{"compound": "La₂Pt₃Zn₁₄", "space_group": "R3̄m", "method": "r2SCAN", "volume [Å³ per atom]": 16.6}
{"compound": "NaFeF₄", "space_group": "P1̄", "observed": "NaFeF4 (P21/c): volume 12.99 Å³/atom (diffraction)", "method": "PBE", "volume [Å³ per atom]": 13.9}
{"compound": "LuThRu", "space_group": "Pnma", "method": "r2SCAN", "volume [Å³ per atom]": 24.6}
{"compound": "Th₂GeTe₂", "space_group": "R3̄m", "method": "r2SCAN+rVV10", "volume [Å³ per atom]": 34.6}
{"compound": "RbNiIO₆", "space_group": "P312", "method": "PBE", "volume [Å³ per atom]": 16.0}
{"compound": "Cs₅FeO₄", "space_group": "Cmc2₁", "method": "r2SCAN+rVV10", "volume [Å³ per atom]": 26.7}
{"compound": "Li2BaGe", "space_group": "Pmmn", "method": "PBE", "volume [Å³ per atom]": 25.3}
{"compound": "LiAlS₂", "space_group": "Pna2₁", "method": "PBE", "volume [Å³ per atom]": 20.2}
{"compound": "ScIrSi", "space_group": "P6̄2m", "method": "r2SCAN", "volume [Å³ per atom]": 15.6}
{"compound": "EuMgPBr", "space_group": "P6₃mc", "method": "r2SCAN+rVV10", "volume [Å³ per atom]": 27.1}
{"compound": "LiBa₂AlGe₂", "space_group": "P4̄m2", "method": "PBE", "volume [Å³ per atom]": 27.1}
{"compound": "Mo3O3Cl11", "space_group": "P1", "method": "r2SCAN+U+rVV10", "volume [Å³ per atom]": 24.3}
{"compound": "SiF₃", "space_group": "P2₁/c", "method": "r2SCAN+rVV10", "volume [Å³ per atom]": 13.9}
{"compound": "Na₂AuAs", "space_group": "Cmcm", "method": "r2SCAN", "volume [Å³ per atom]": 22.4}
{"compound": "SnSO₃", "space_group": "R3̄", "method": "r2SCANh", "volume [Å³ per atom]": 19.8}
{"compound": "AuIn2", "space_group": "Cmce", "observed": "AuIn2 (Fm-3m): volume 22.91 Å³/atom (diffraction)", "method": "r2SCAN", "volume [Å³ per atom]": 22.8}
{"compound": "NaTiCl5", "space_group": "P1", "method": "r2SCAN", "volume [Å³ per atom]": 30.7}
{"compound": "KN₃", "space_group": "C2/m", "observed": "KN3 (I4/mcm): volume 16.62 Å³/atom (diffraction)", "method": "r2SCAN", "volume [Å³ per atom]": 16.7}
{"compound": "Lu₃Pt₂AuIn₃", "space_group": "P6̄2m", "system": "nonmagnetic calculation", "method": "r2SCAN", "volume [Å³ per atom]": 21.0}
{"compound": "Pt₄SbSe₃", "space_group": "P4̄2m", "method": "r2SCAN", "volume [Å³ per atom]": 22.8}
{"compound": "BaLaMgRuO₆", "space_group": "F4̄3m", "method": "r2SCAN", "volume [Å³ per atom]": 12.6}
{"compound": "TaSbO₄F₂", "space_group": "I2₁2₁2₁", "method": "r2SCAN", "volume [Å³ per atom]": 18.0}
{"compound": "Li₄NiN₂", "space_group": "Immm", "method": "r2SCAN", "volume [Å³ per atom]": 12.3}
{"compound": "Sc₄SiTe₂", "space_group": "I4/mcm", "method": "PBE", "volume [Å³ per atom]": 23.0}
{"compound": "ordered Cs₁.₅Na₀.₅Pb₄O₉", "space_group": "C2/m", "method": "r2SCAN+rVV10", "volume [Å³ per atom]": 17.2}
{"compound": "LaTe", "space_group": "P6₃/mmc", "observed": "LaTe (Fm-3m): volume 32.91 Å³/atom (diffraction)", "method": "r2SCAN", "volume [Å³ per atom]": 35.0}
{"compound": "Li₃In", "space_group": "Fm3̄m", "method": "PBE", "volume [Å³ per atom]": 18.4}
{"compound": "Li₂Fe₂(PO₄)(P₂O₇)", "space_group": "Amm2", "method": "r2SCAN+U", "volume [Å³ per atom]": 10.9}
{"compound": "Nb2Co4GaSn", "space_group": "R-3m", "method": "PBE", "volume [Å³ per atom]": 14.0}
{"compound": "Ni₆U₂O₁₁", "space_group": "I4/mmm", "method": "r2SCAN+U", "volume [Å³ per atom]": 12.3}
{"compound": "CoCr₂Br₆", "space_group": "Pnn2", "method": "r2SCAN+U+rVV10", "volume [Å³ per atom]": 25.0}
{"compound": "Rb₃PdH₅", "space_group": "P4/mbm", "observed": "volume 20.24 Å³/atom (diffraction)", "method": "r2SCAN", "volume [Å³ per atom]": 20.0}